Simulation summary

ZrNaS2 [R-3m, #166] | rev-vdW-DF2 | formation energy -1.61 eV per atom
Ag2CsAs [P4/nmm, #129] | r2SCAN+rVV10 | net magnetic moment μ 0.00 μ_B/atom
alpha-PdCl2 [Pnnm] | DFT-HSE06 | calculated energy band gap 2.33 eV
ScLi3P2 [P-3m1, #164] | DFT-r2SCAN | net magnetic moment μ 0.00 μ_B/atom
K2CN2 [I4/mmm, #139] | r2SCAN+rVV10 | cell volume per atom 17.9 Å^3/atom
KNbBr6 [F-43m] | DFT-HSE06 | calculated min. direct gap 2.27 eV
PdOs6Re3 [Amm2, #38] | DFT-r2SCAN | cell volume per atom 14.2 Å^3/atom
WLa2O6 [Ccce, #68] | DFT-PBE | cell volume per atom 15.3 Å^3/atom [expt.: WLa2O6 (Pmn21): volume 15.04 Å³/atom (298 K, diffraction)]
Pt3Ir4Os4Ta5 [P-42m, #111] | DFT-PBE | net magnetic moment μ 0.00 μ_B/atom
LaTlSe4 [P4/nbm, #125] | DFT-HSE06 | calculated min. direct gap 2.06 eV
Mg4TeSe2S [I-42m, #121] | DFT-HSE06 | calculated energy band gap 3.41 eV
InAuCs2Br6 [I4/mmm, #139] | DFT-HSE06 | calculated min. direct gap 1.70 eV